{"formula": "IrU", "sg": "P21/c", "xc": "DFT-PBEsol", "cell volume per atom [Å³/atom]": 19.5, "experiment": "IrU (P21): volume = 20.57 Å³/atom (diffraction)"}
{"formula": "SeSnSr3", "sg": "Pm-3m", "xc": "vdW-DF2", "cell volume per atom [Å³/atom]": 41.6}
{"formula": "Cu4Pd5", "sg": "I4/mmm", "case": "+1% biaxial strain in the (100) plane", "xc": "DFT-PBEsol", "cell volume per atom [Å³/atom]": 13.4}
{"formula": "CoFe3Ni6Pd2", "sg": "P4mm", "case": "+1% biaxial strain in the (110) plane", "xc": "DFT-r2SCAN", "cell volume per atom [Å³/atom]": 11.9}